DFT results

According to r2SCAN meta-GGA, MoVP2 (P-3m1) has a cell parameter a of 3.174 Å and a c lattice constant of 6.331 Å.
According to r2SCAN meta-GGA, FePt4 (R-3m) has a cell parameter a of 2.753 Å, a c lattice constant of 33.82 Å, a calculated density of 18.77 g/cm^3, a mean nearest-neighbour (NN) spacing of 2.672 Å and a minimum distance between any two atoms of 2.619 Å.
At the r2SCAN meta-GGA level, Pb4Cd2SnTe7 (Cm) shows a cell parameter a of 7.816 Å, a b lattice parameter of 4.513 Å and a c lattice constant of 25.90 Å.
At the r2SCAN meta-GGA level, a Ta-for-Hf substitution (Ta_Hf) (next to 6 N) in VHf2CN2 (P3m1) (1 in 8) (remark: doubtful: the cells may differ in a second way, such as a distortion that only some of them made, so their differences needn't come from the stated change) shows a cell parameter a of 3.156 Å, a c lattice constant of 7.541 Å, an average distance from the dopant site to its 6 nearest neighbors of 2.212 Å and a relative variation of the volume per atom of -0.816 %.
At the r2SCAN meta-GGA level, P substituting for N (next to 2 Al and 4 Y) in Y3Sc2AlN6 (Cm) (16.7% P) shows a cell parameter a of 15.82 Å, a b lattice parameter of 3.310 Å, a c lattice constant of 6.713 Å, an average distance from the dopant site to its 6 nearest neighbors of 2.631 Å and a relative variation of the volume per atom of 12.73 %.
At the r2SCAN meta-GGA level, ordered Ga0.875Al0.125P (Cm) shows a cell parameter a of 12.97 Å, a b lattice parameter of 3.845 Å and a c lattice constant of 13.32 Å.
In the lab, SnCu2S3 (Cc) shows a = 6.66, b = 11.54, c = 6.66 Å (powder, XRD, on the paper's own axes) and a density of 4.708 g/cm³ (monoclinic, X-ray density). At the GGA-PBEsol level, monoclinic SnCu2S3 shows a cell parameter a of 6.605 Å, a b lattice parameter of 11.44 Å, a c lattice constant of 6.631 Å, a calculated density of 4.817 g/cm^3, a mean nearest-neighbour (NN) spacing of 2.299 Å and a β angle of the conventional unit cell of 109.7 degrees.
At the r2SCAN meta-GGA level, a Bi-for-Ni substitution (Bi_Ni) in PtNiLa2O6 (C2/m) (1 in 4) (remark: not the ground state) shows a cell parameter a of 9.951 Å, a b lattice parameter of 5.600 Å, a c lattice constant of 5.747 Å, an average distance from the dopant site to its 6 nearest neighbors of 2.240 Å and a relative variation of the volume per atom of 5.231 %.
As measured, AlAgO2 (Pna21) has a = 5.431, b = 6.98, c = 5.375 Å (diffraction, on the paper's own axes). At the HSE06 hybrid DFT level, AlAgO2 (Pna21) shows a cell parameter a of 5.450 Å, a b lattice parameter of 6.975 Å, a c lattice constant of 5.406 Å, a calculated density of 5.393 g/cm^3, a mean nearest-neighbour (NN) spacing of 1.910 Å and a minimum distance between any two atoms of 1.756 Å.
According to r2SCAN meta-GGA, Al4RhRu3 (I4/mmm) has a cell parameter a of 4.209 Å and a c lattice constant of 11.95 Å.
According to r2SCAN meta-GGA, ordered Cd0.5Zn1.5SnO4 (R-3m) has a cell parameter a of 6.215 Å and a c lattice constant of 15.20 Å.
At the r2SCAN meta-GGA level, Co substituting for Ni (site 2 of 6) in Ni6Au2Cu2In5 (P3m1) (1 in 18) shows a cell parameter a of 4.215 Å, a c lattice constant of 15.72 Å, an average distance from the dopant site to its 11 nearest neighbors of 2.615 Å and a relative variation of the volume per atom of 0.358 %.
Experimentally, TiSe2 (P-3m1) has a = 3.539, c = 6.008 Å (1T high-temperature phase, single crystal, 300 K, synchrotron single-crystal XRD). According to r2SCAN+rVV10, 1T-TiSe2 (P-3m1) has a cell parameter a of 3.546 Å and a c lattice constant of 6.095 Å.
At the r2SCAN+D3(BJ) level, ordered SnS1.25Se0.25Te0.5 (Pm) shows a cell parameter a of 6.541 Å, a b lattice parameter of 3.777 Å and a c lattice constant of 12.46 Å.
According to r2SCAN meta-GGA, Cd3S2Se (P63mc) has a cell parameter a of 4.228 Å and a c lattice constant of 20.66 Å.
At the r2SCAN meta-GGA level, a Sn-for-Nb substitution (Sn_Nb) in MoNbN (P3m1) (1 in 9) shows a cell parameter a of 3.093 Å, a c lattice constant of 4.751 Å, an average distance from the dopant site to its 3 nearest neighbors of 2.451 Å and a relative variation of the volume per atom of 1.205 %.
According to r2SCAN meta-GGA, Cd substituting for Pb (site 1 of 4) in Pb4Sn3S6Se (Cm) (1 in 12) has a cell parameter a of 13.94 Å, a b lattice parameter of 4.181 Å, a c lattice constant of 12.82 Å, an average distance from the dopant site to its 6 nearest neighbors of 2.836 Å and a relative variation of the volume per atom of -0.784 %.
According to HSE06 hybrid DFT, a Sn-for-Ge substitution (Sn_Ge) in AlSr2GeAs (P-1) (1 in 6) has a cell parameter a of 4.322 Å, a b lattice parameter of 7.693 Å, a c lattice constant of 9.490 Å, an average distance from the dopant site to its 2 nearest neighbors of 2.701 Å and a relative variation of the volume per atom of 1.277 %.
According to r2SCAN meta-GGA, a Zn-for-Al substitution (Zn_Al) (next to 9 Al and 3 Cu) in Al3Cu2Ag3 (R3m) (1 in 12) has a cell parameter a of 2.846 Å, a c lattice constant of 52.44 Å, an average distance from the dopant site to its 12 nearest neighbors of 2.745 Å and a relative variation of the volume per atom of -0.198 %.
According to HSE06 hybrid DFT, K3Cl2I (P-3m1) has a cell parameter a of 4.661 Å, a c lattice constant of 11.51 Å, a calculated density of 2.417 g/cm^3, a mean nearest-neighbour (NN) spacing of 3.264 Å and a minimum distance between any two atoms of 3.218 Å.
At the r2SCAN meta-GGA level, Sn3Au3In (R-3) shows a cell parameter a of 8.091 Å, a c lattice constant of 18.52 Å, a calculated density of 10.07 g/cm^3, a mean nearest-neighbour (NN) spacing of 2.783 Å and a minimum distance between any two atoms of 2.762 Å.
According to r2SCAN meta-GGA, a Si-for-Ga substitution (Si_Ga) in GaLa (C2/c) (1 in 14) has a cell parameter a of 4.588 Å, a b lattice parameter of 11.52 Å, a c lattice constant of 4.221 Å, an average distance from the dopant site to its 2 nearest neighbors of 2.561 Å and a relative variation of the volume per atom of -0.616 %.
At the r2SCAN meta-GGA level, Zr3Ca2O8 (C2/m) shows a cell parameter a of 11.33 Å, a b lattice parameter of 6.522 Å, a c lattice constant of 5.428 Å, a calculated density of 4.281 g/cm^3, a mean nearest-neighbour (NN) spacing of 2.121 Å and a β angle of the conventional unit cell of 111.2 degrees.
At the HSE06 hybrid DFT level, a C-for-N substitution (C_N) in MnN4H8Cl2 (C2/m) (1 in 12) shows a cell parameter a of 9.113 Å, a b lattice parameter of 8.298 Å, a c lattice constant of 4.272 Å, an average distance from the dopant site to its 2 nearest neighbors of 1.088 Å and a relative variation of the volume per atom of -0.594 %.